First-principles data

compound, space group, case, lab value, functional, remark, volume [Å³ per atom]
body-centered tetragonal indium metal, -, -, volume 25.49 Å³/atom (diffraction), PET-OMAD-S (machine-learned potential), doubtful, 25.6
hexagonal graphite (carbon), -, under biaxial strain of -0.5% in the (0001) plane, unstrained C (P63/mmc): volume 8.82 Å³/atom (diffraction), GFN1-xTB (tight binding), -, 8.5
ordered Al0.8Ga0.2N, "R-3m, No. 166", -, -, PET-MAD-S 1.6 (machine-learned potential), -, 8.5
Al2NP, "R3m, No. 160", -, -, PBE, -, 15.3
Ge4Ru3Si, "P3m1, No. 156", under biaxial strain of -0.75% in the (0001) plane, -, r²SCAN, -, 17.5
ordered Sc0.75In0.25N, "C2/m, No. 12", "C2/m ordered phase, 42% dissimilar pairs", -, PET-MAD-S 1.6 (machine-learned potential), -, 11.6
AsGaInN, "P3m1, No. 156", uniaxial strain ε = +2% along [0001], -, PET-MAD-S 1.6 (machine-learned potential), -, 19.2
NbSSe, "P-3m1, No. 164", -, -, PBE+D3(BJ), -, 20.0
RuNiSi2, P21, -0.8% biaxial strain in the (100) plane, -, PET-OMat-S (machine-learned potential), -, 12.2
titanium monoaluminide (TiAl), "P2/m, No. 10", -, -, r²SCAN, -, 16.1
GeSi2O6, C222, -0.75% biaxial strain in the (001) plane, -, PBEsol, -, 14.6
anatase (titania), -, under biaxial strain of +2% in the (001) plane, unstrained TiO2 (I41/amd): volume 11.36 Å³/atom (diffraction), Buckingham (force field), -, 11.6
TlI-type tin(II) sulfide, -, uniaxial strain ε = -2.4% along [001], unstrained SnS (Pnma): volume 24.19 Å³/atom (diffraction), rev-vdW-DF2, -, 23.9
ordered In0.5Al0.5P0.5As0.5, "Pmm2, No. 25", under biaxial strain of -1.5% in the (001) plane, -, PW91, -, 24.3
Al2InO6Sc, "R3, No. 146", -, -, MACE-MPA-0 (machine-learned potential), -, 10.3
Hg2S2SeZn, "Imm2, No. 44", -, -, Stillinger-Weber (force field), -, 24.3
PtCd2Zn, P4/mmm, -1% uniaxial strain along [001], -, optB88-vdW, -, 18.6
β-germanium(IV) nitride, "P63/m, No. 176", under biaxial strain of +1.5% in the (0001) plane, -, PBEsol, -, 12.8
Si5Sn, "P3m1, No. 156", -, -, GFN1-xTB (tight binding), -, 23.4
GeRu, "F-43m, No. 216", -, -, PBE, -, 20.8
Br2MgP2Y2, "R3m, No. 160", -, -, PBE, -, 29.1
InAl2GaPAs3, Pm, +1.5% biaxial strain in the (001) plane, -, MS2, -, 24.0
rutile NbO2, P42/mnm, -, NbO2 (I41/a): volume 11.72 Å³/atom (diffraction), CHGNet 0.3.0 (machine-learned potential), -, 12.2
EuPd2Ge2, P4/nmm, -, -, CHGNet 0.3.0 (machine-learned potential), -, 19.8
CsPt2Se3, "R-3m, No. 166", under biaxial strain of +1% in the (10-10) plane, -, PET-OMat-S (machine-learned potential), -, 30.4
CrInO3, "Pna21, No. 33", under biaxial strain of +0.8% in the (100) plane, -, PBE, -, 11.0
AuCuO8Re2, "I-4, No. 82", -, -, PBEsol, -, 12.9
BaHf3O9Sr2, "P-3m1, No. 164", -, -, PBEsol, -, 14.0
ordered Sn0.2Si0.8C, "P3m1, No. 156", uniaxial strain ε = +1% along [1-100], -, GFN1-xTB (tight binding), -, 11.7
Cs2F4Hg, "I4/mmm, No. 139", at a pressure of 2 GPa, -, MACE-MPA-0 (machine-learned potential), -, 22.2
AlC3Nb4 MAX phase, -, under biaxial strain of -1.5% in the (11-20) plane, -, r²SCAN, -, 12.7
BaO3Sr2, "P-3m1, No. 164", -, -, r²SCAN, -, 18.5